Task: estimate the HSE06 hybrid DFT result for Cu2CaGeTe4 (I-4, No. 82).
Answer: theoretical smallest direct gap 0.739 eV and hole mass (harmonic mean over directions) 0.308 m_e

Q: What does BEEF-vdW give for beta-tungsten monoboride (Cmcm, No. 63)?
A: The volume is 11 Å³ per atom.
In experiments on WB (I41/amd), the volume is 10.27 Å³/atom (diffraction).

Task: estimate the r²SCAN+D3(BJ) result for 4Ha-tantalum diselenide (strained +3.6% in shear between [1-100] and [0001]).
Answer: mean distance to the nearest neighbour 2.592 Å, shortest distance from Se to its first shell of neighbours 2.590 Å and longest distance from Se to its first shell of neighbours 2.596 Å

Q: What does r²SCAN+D3(BJ) give for C27H20OSe2 (P-1, No. 2) (remark: doubtful: the cell isn't fully relaxed)?
A: The volume is 10 Å³ per atom.
As measured, it has a volume of 11.08 Å³/atom (298 K, diffraction).

Task: estimate the PBEsol+D3(BJ) result for aluminum antimonide (AlSb) (P63/mmc, No. 194) (remark: doubtful: it includes the strain energy of another functional's geometry).
Answer: energy of formation 0.0 eV per atom
In experiments on AlSb (F-43m), the formation enthalpy is -50.2 kJ/mol.

Task: estimate the SevenNet-0 (machine-learned potential) result for Rb2AgCl (Cmcm, No. 63).
Answer: shear modulus (Hill average) 8.36 GPa, Young's modulus (Hill average) 19.71 GPa, Poisson's ratio (Hill average) 0.179, longitudinal speed of sound in a polycrystal 2.665 km/s, transverse speed of sound in a polycrystal 1.666 km/s and elastic Debye temperature 155.6 K

Task: estimate the r2SCAN meta-GGA result for Sn4GeS4Se6 (P3m1) (remark: doubtful: the gap is so narrow that the bands may be inverted).
Answer: mean electron mass 0.53 electron masses

Task: estimate the GGA-PBEsol result for CuS2O7 (P-1, No. 2) (remark: doubtful).
Answer: hole mass (harmonic mean over directions) 4.458 m_e and largest spin moment on one atom 0.659 μB